First-principles data

Compound; Space group; Case; Functional; Remark; Result; observed
hexagonal ScCoO₃; P6₃/mmc, no. 194; at a pressure of 3 GPa; DFT (r2SCAN); doubtful: it includes the strain energy of another functional's geometry; ΔH relative to P4mm -304.8 meV per atom; -
In2CS; R3m; +2% biaxial strain in the (0001) plane, other dimensions held; DFT (LDA); -; "E_strain 10.29 meV per atom; mean in-plane stress σ_∥ (positive = tensile) 3.905 GPa"; -
monoclinic PtCo₇Ge₇Si; Cm, no. 8; -1% isotropic strain within the (010) plane; DFT-PBE; doubtful; electronic density of states near the Fermi level (within about 0.4 eV) 0.589 states/eV per atom; -
hexagonal RhCu; P6̄m2, no. 187; +2% isotropic strain within the (0001) plane; SCAN; doubtful; total magnetic moment per atom 0.2 μB per atom; -
trigonal InAl₂As₃; P3m1, no. 156; -; PBE0@PBE; -; calculated smallest valence-to-conduction band gap at the same k-point 2.414 eV; -
orthorhombic elemental sulfur; Pbam, no. 55; -; PBE+D3(BJ); -; "lattice parameter c 2.526 Å; crystallographic density D_x 2.581 g/cm3; mean distance to the closest neighbouring atom 2.009 Å; smallest first-neighbour distance of sulfur 2.009 Å; first-shell S bond distance (max.) 2.009 Å"; S (phase not stated): density 2 g/cm³ (293 K, lower of two allotrope values)
antiperovskite Mn₃GaC; -; NM calculation; DFT-PBE; -; V/N 11 Å³/atom; Mn3GaC (Pm-3m): volume 11.83 Å³/atom (diffraction)
trigonal TiSnS₄; P3̄m1, no. 164; +1.6% isotropic strain within the (0001) plane; PBE+D3(BJ); without LO-TO splitting; ω_max(Γ) 361 cm^-1; -